NiAl3 [Pmmm]; EAM (force field) (remark: doubtful: it relaxed to a cell whose proportions differ from the given one's by over 8%); mean atomic volume 15.4 Å3/atom
BaInSb [P3m1]; PBEsol; mean atomic volume 34.9 Å3/atom
Au2TlBiCl6 [R-3]; r2SCAN (remark: doubtful: it relaxed to a cell whose proportions differ from the given one's by over 8%); mean atomic volume 30.6 Å3/atom
Cd2Al2O5 [Ima2]; MS1; mean atomic volume 11.3 Å3/atom
SrCaCdGa [F-43m]; OFR2; mean atomic volume 27.4 Å3/atom
V2Ni2PtPd [Pmm2], -1% biaxial strain in the (100) plane; OFR2; mean atomic volume 12.5 Å3/atom
HgPb3S2Se2 [Pmm2]; r2SCAN; mean atomic volume 27.7 Å3/atom
BiTeO [I4/mmm]; SG4; mean atomic volume 23.1 Å3/atom
Pt3Ag [P-6m2]; HSE06; mean atomic volume 15.6 Å3/atom [experiment: Pt3Ag (Pm-3m): volume 14.83 Å³/atom (diffraction)]
AcZn2VN4 [I-42m], +1% uniaxial strain along [001]; MACE-MPA-0+D3(BJ) (machine-learned potential); mean atomic volume 13.0 Å3/atom
TiNbWAl [P4mm]; r2SCAN; mean atomic volume 16.5 Å3/atom
ordered Si0.5Sn0.5 [R-3m]; PET-MAD-S 1.6 (machine-learned potential); mean atomic volume 27.0 Å3/atom
SnTe [P4_2/mmc]; r2SCAN; mean atomic volume 37.2 Å3/atom [experiment: SnTe (Fm-3m): volume 31.55 Å³/atom (diffraction)]
MnZn2CoSe4 [P-42m], -0.75% uniaxial strain along [001]; r2SCAN; mean atomic volume 23.1 Å3/atom
8H-ZnS [P63mc], -3.6% biaxial strain in the (10-10) plane; r²SCAN+D3(BJ); mean atomic volume 18.5 Å3/atom [experiment: unstrained ZnS (8-layer polytype, P63mc): volume 19.71 Å³/atom (diffraction)]
SrCoO6Cl [P312]; PET-OMat-S (machine-learned potential); mean atomic volume 12.0 Å3/atom
NaMgAu2In2 [P-3m1]; r2SCAN; mean atomic volume 21.0 Å3/atom
RuCoNiAl3 [P4mm], -1% biaxial strain in the (110) plane; r2SCAN; mean atomic volume 12.0 Å3/atom
ReMoS3Te [P3m1], at 1.5 GPa; r²SCAN+D3(BJ)-ATM; mean atomic volume 18.8 Å3/atom
SnZnSe2 [P6_3mc]; r²SCAN+rVV10; mean atomic volume 26.4 Å3/atom
SnSe2 [Pa-3]; r²SCAN+rVV10; mean atomic volume 29.1 Å3/atom [experiment: SnSe2 (P-3m1): volume 25.73 Å³/atom (diffraction)]
Cu; MS-PBEl; mean atomic volume 11.4 Å3/atom [experiment: volume 11.60 Å³/atom (diffraction)]
BaTa2O6 [C2/m]; r2SCAN; mean atomic volume 15.7 Å3/atom
In3GaSe4 [R3m]; r²SCAN+D3(BJ); mean atomic volume 28.3 Å3/atom
Bi5SbAs3Se3 [Cm]; r2SCAN; mean atomic volume 27.4 Å3/atom
ordered Ga0.4Al0.6As0.6Sb0.4 [Imm2]; HSE06; mean atomic volume 25.4 Å3/atom
HfNiAg [I4mm]; PET-OMat-S (machine-learned potential); mean atomic volume 16.4 Å3/atom
Ti3Zn [Pm-3n]; HSE06; mean atomic volume 16.1 Å3/atom
ordered Ta0.25Nb0.75Mo [Pmmm], +0.8% uniaxial strain along [010]; HSE06; mean atomic volume 16.5 Å3/atom
GeSe2O8 [C2/m]; HSE06+D3 (remark: doubtful: it relaxed to a cell whose proportions differ from the given one's by over 8%); mean atomic volume 14.8 Å3/atom
Cu4Si [I4/m]; PET-MAD-S 1.6 (machine-learned potential); mean atomic volume 11.6 Å3/atom
ordered YSc0.5In0.5N2 [Cmmm]; SevenNet-l3i5 (machine-learned potential); mean atomic volume 13.7 Å3/atom